DFT-PBEsol predicts that Ge3Si5 (Pmm2) (remark: without LO-TO splitting) has a top zone-centre optical mode of 475 1/cm.

DFT-r2SCAN gives a sheet of WMoTe4 a CBM depth below vacuum of 3.79 eV.

revPBE gives Zr₃Sc (Pm3̄m) (on the lattice of CeZr3) a ⟨vF⟩ of 2.794 10⁵ m/s.

GFN1-xTB (tight binding) predicts that zincblende Sn₀.₅Ge₀.₅ has a V/N of 28.3 Å3/atom.

DFT-r2SCAN predicts that WZrSe₄ (P6̄m2) (on the lattice of WMoSe4) has an electronic density of states near the Fermi level (within about 0.2 eV) of 0.273 states/eV per atom.

HSE06@PBE gives PbAl2ZrO6 (P4/mmm) a theoretical VBM–CBM gap of 3.22 eV.

As measured, MoSeS (P3m1) has an optical gap of 1.78 eV (film, 1 layer, 0 K, photoluminescence of the neutral exciton). DFT (LDA) gives MoSeS (C2/m) (-1% biaxial strain in the (100) plane) a theoretical VBM–CBM gap of 0.77 eV.

DFT-PBEsol gives Ge₂Bi₂SeTe₄ (Cm) an average Bi-site bond length (6 nearest neighbors) of 3.070 Å.